Calculated properties

SrMg2Zn3 intermetallic (P6/mmm) by r2SCAN -> G-modulus 33 GPa, elastic modulus (E) 80 GPa
TmCoSi2 (Cmcm) by r2SCAN -> G-modulus 64 GPa, elastic modulus (E) 167 GPa
Lu6UO12 (R-3) by r2SCAN -> bulk modulus K 155 GPa
samarium aluminum oxide Sm3AlO6 (Cmc21) by r2SCAN -> static k value 13.7
Cu (Fm-3m) by Meep, on r²SCAN+rVV10 -> ER of the wire-grid polarizer (WGP) at 193 nm 10.3 dB, wire-grid transmittance T at λ = 193 nm 24 %
TiTa4Nb4 intermetallic (I4/mmm) by r2SCAN -> largest atom-resolved magnetic moment 0.61 μ_B, μ_0M_s 0.00 T, abs((N_↑ − N_↓)/(N_↑ + N_↓)) at E_F 0.00 %, magnetic energy difference ΔE = E_other − E_FM (lowest-energy other order) -12 meV per magnetic atom
Ca3Sn5 intermetallic (Cmcm), (001) face by r2SCAN -> surface energy σ 0.59 J/m^2
calcium uranium nitride Ca3UN4 (I4/mmm), (100) face by r2SCAN -> E_vac − E_VBM 3.06 eV
Mg2SnGeN4 (Pc), temperature: 300 by r2SCAN -> largest principal value of the r2SCAN BTE lattice thermal conductivity tensor at room temperature 46.73 W/m-K, direction-averaged phonon thermal conductivity of the isotopically pure crystal at room temperature from the Boltzmann transport equation with r2SCAN 48.09 W/m-K, 4-phonon to total scattering rate ratio for heat-carrying modes (phonon BTE, r2SCAN, 300 K) 2.0 %, r2SCAN BTE mean free path Λ_50 at 50% thermal conductivity accumulation at room temperature 387.6 nm, BTE-calculated LTC along the a axis at room temperature using r2SCAN 43.14 W/m-K, lattice thermal conductivity along the b axis at room temperature (BTE, r2SCAN) 44.36 W/m-K
magnesium cadmium telluride MgCd3Te4 (Amm2) by HSE06 with independent particles -> ε_∞ (HSE06-IPA) 6.20, optical absorption coefficient at 248 nm (HSE06 bands) 77.39 per μm
iron indium germanide Fe3InGe2 (P6/mmm), (30-31) face by r2SCAN -> work function Φ 4.37 eV
CaSeO3 (P21/c) by r2SCAN -> formation enthalpy -2.04 eV/atom
Heusler Co2MnGe, (210) face by r2SCAN -> work function Φ 4.15 eV
1T-TaTe2 (P-3m1) by vdW-DF3-opt2 -> formation enthalpy -0.31 eV/atom
Ag2CdGeTe4 (I-42m) by r2SCAN -> bulk modulus K 43 GPa
CaB2C6 (P6/mmm) by rev-vdW-DF2 -> formation enthalpy -0.19 eV/atom
Mg2GaSbN4 (Pc) by r2SCAN (remark: without LO-TO splitting) -> highest-frequency Γ mode without LO–TO splitting 726 cm-1
monoclinic WO3 (P21/c) by Boltzmann equation in r²SCAN+U -> κ_C/(κ_P + κ_C) at room temperature (r2SCAN+U phonon BTE) 11.01 %, ratio of the largest to the smallest principal lattice thermal conductivity at room temperature in r2SCAN with a Hubbard U correction 1.87, smallest eigenvalue of the κ_lat tensor (r2SCAN+U, T = 300 K) 5.50 W/m-K, mean relative phonon linewidth at room temperature (r2SCAN+U) 1.8 %, κ_l,avg (300 K, phonon BTE, r2SCAN+U) 7.33 W/m-K
scandium zirconium cobalt silicide ScZrCoSi2 (C2/m) by r²SCAN, with independent particles -> film extinction coefficient at 248 nm 2.05, film refractive index at 248 nm 2.29
lithium zinc tin telluride Li2ZnSnTe4 (I-42m) by Boltzmann equation in r²SCAN -> proportion of κ_L due to wave-like phonon tunnelling at room temperature (Boltzmann equation, r2SCAN) 1.00 %, ratio of κ_L in the most conductive direction to that in the least conductive at room temperature (Boltzmann transport, r²SCAN) 2.14, 300 K lattice thermal conductivity (LTC) in the lowest-κ direction from r2SCAN Boltzmann transport calculations 3.75 W/m-K, mean relative phonon linewidth at room temperature (BTE, r2SCAN) 1.30 %, r²SCAN-calculated mean κ_ph at room temperature 6.6 W/m-K
Mg4HgS5 (R3m), (11-26) surface by r2SCAN (remark: may be polar) -> surface energy σ 0.76 J/m^2
nickel palladium arsenide Ni8Pd3As4 (Fm-3m) by r²SCAN, for the best-conducting or the mean polarisation (remark: above a zero of ε1 at 2.70 eV that is too damped to count) -> energy of the lowest-lying plasmon mode for the most conducting or the mean polarization 19.80 eV
rhombohedral perovskite LaAlO3 by r²SCANh -> theoretical E_g 5.21 eV [measured: band gap 5.6 eV (single crystal, optical measurement)]
calcium tin oxide Ca2SnO4 (Pbam), temperature: 300, mass of: Sn, mass: 40.0 by Boltzmann equation in r²SCAN, with Sn's mass set to 40 -> κ_l,avg (300 K, BTE, r2SCAN, mass of one element modified) 12.02 W/m-K, maximum directional κ_L at room temperature from the r2SCAN phonon Boltzmann transport equation with one element's mass modified 17.27 W/m-K, lowest directional κ_L at room temperature (r2SCAN, phonon BTE, mass of one element altered) 9.37 W/m-K, lattice thermal conductivity anisotropy κ_max/κ_min at room temperature with one element's mass changed (BTE, r2SCAN) 1.84, direction-averaged κ_L at room temperature without isotope scattering (r2SCAN phonon BTE, modified atomic mass for one element) 12.20 W/m-K, mean relative phonon linewidth at room temperature (BTE, r2SCAN, one element's mass changed) 1.26 %
NbPd5Ag2 (I4/mmm) by r2SCAN -> magnetic moment per atom 0.00 Bohr magnetons per atom
indium zirconium telluride InZr2Te4 (P2/m), wavelength: 555, thickness: 200 by PBEsol, for the best-conducting or the mean polarisation (remark: above a zero of ε1 at 0.68 eV that is too damped to count) -> energy of the lowest-lying plasmon mode for the most conducting or the mean polarization 15.34 eV
Ca3SnTe4 (R-3m) by r²SCAN+rVV10, without spin-orbit coupling, over all directions -> conduction-band effective mass 0.46 m0
MgCdO2 (R-3m) by HSE06 -> N_v*K* for holes (HSE06) 21.2, HSE06 hole effective mass along the lightest direction 0.72 m0, largest eigenvalue of the HSE06 hole effective mass tensor 1.97 m0, minimum vertical separation between the two highest valence bands near the VBM (HSE06) 0.00 eV, assured p-type complexity factor at the HSE06 level 5.3, assured m*_DOS,h (HSE06) 4.93 m0
Cu2MnSiS4 (I-4), (100) face by r2SCAN -> E_vac − E_VBM 5.95 eV
half-Heusler MgCuSb (F-43m), (100) surface by r2SCAN -> surface energy σ 0.89 J/m^2
La5As4S (I4/m) by phonons alone in PBEsol, at 300 K -> electronic mean free path ℓ at room temperature 12.6 nm
LiZrIn6 (P4/mmm), (100) surface by r2SCAN -> work function Φ 4.14 eV